Simulation summary

With r2SCAN+D3(BJ), we obtain for a neutral missing P atom (next to 2 Al and 2 In) in In₂Al₃P₂As₃ in No. 8 (30 atoms/cell) (remark: doubtful) a calculated largest spacing between adjacent energy levels near the Fermi level of 0.900 eV.

With B3PW91, we obtain for In2GaP2As in Cm a calculated largest spacing between adjacent energy levels near the Fermi level of 1.578 eV and a calculated energy gap between occupied and unoccupied states of 1.578 eV.

With HSE06+D3(BJ), we obtain for a substitutional P impurity at the S site (site 6 of 8) in HfTi₂SnS₈ in No. 156 (substituted fraction x = 1/24) a calculated largest spacing between adjacent energy levels near the Fermi level of 0.486 eV and a calculated energy gap between occupied and unoccupied states of 0.000 eV.

Calculations on a substitutional vanadium impurity at the Hf site (site 1 of 3) in Hf₃SnO₈ in No. 3 (substituted fraction x = 1/6) with PBEsol yield a calculated largest spacing between adjacent energy levels near the Fermi level of 2.146 eV and a calculated energy gap between occupied and unoccupied states of 0.000 eV.

Calculations on a neutral missing Al atom (site 2 of 2) in ScIn₂Al₂N₅ in No. 8 (30 atoms/cell) with MS2 (remark: doubtful: the moment doesn't fit the electron count, so bands are partly filled on this k-mesh) yield a calculated largest spacing between adjacent energy levels near the Fermi level of 1.655 eV and a calculated energy gap between occupied and unoccupied states of 0.000 eV.

Calculations on a substitutional Ru impurity at the Ag site in chalcopyrite AgAlS₂ (substituted fraction x = 1/10) with HSE06 yield a calculated largest spacing between adjacent energy levels near the Fermi level of 2.065 eV, a calculated energy gap between occupied and unoccupied states of 2.065 eV, a total magnetic moment per cell of 3 μB and a largest on-site spin moment of 2.214 μB. As measured, undoped AgAlS2 (I-42d) has a band gap of 3.13 eV (single crystal, room-temperature gap).

Calculations on a neutral missing P atom (site 3 of 5) in InGaAl₃P₅ in No. 8 (30 atoms/cell) with HSE06 yield a calculated largest spacing between adjacent energy levels near the Fermi level of 0.621 eV, a calculated energy gap between occupied and unoccupied states of 0.000 eV, a total magnetic moment per cell of 1 μB and a largest on-site spin moment of 0.094 μB.

With PBE0, we obtain for zinc-blende MgSe in F-43m a calculated largest spacing between adjacent energy levels near the Fermi level of 4.360 eV and a calculated energy gap between occupied and unoccupied states of 4.360 eV. In the lab, MgSe (F-43m) shows a band gap of 4.0 eV (zincblende).

With HSE06, we obtain for Ruddlesden-Popper Sr₃Mn₂O₇ (remark: not the ground state) a calculated largest spacing between adjacent energy levels near the Fermi level of 0.848 eV, a calculated energy gap between occupied and unoccupied states of 0.848 eV and a largest on-site spin moment of 2.668 μB.

Calculations on a substitutional S impurity at the O site (site 2 of 3) in Mn₄SnO₈ in No. 12 (substituted fraction x = 1/16) with HSE06 (remark: not the ground state) yield a calculated largest spacing between adjacent energy levels near the Fermi level of 2.314 eV, a calculated energy gap between occupied and unoccupied states of 2.314 eV, a total magnetic moment per cell of 32 μB and a largest on-site spin moment of 3.533 μB.

With HSE06, we obtain for a substitutional Te impurity at the Sb site in GaAl₃Sb₄ in No. 121 (substituted fraction x = 1/20) a calculated largest spacing between adjacent energy levels near the Fermi level of 1.286 eV and a calculated energy gap between occupied and unoccupied states of 0.000 eV.

Calculations on thortveitite-type Sc₂Ge₂O₇ with LDA yield a calculated largest spacing between adjacent energy levels near the Fermi level of 4.309 eV and a calculated energy gap between occupied and unoccupied states of 4.309 eV.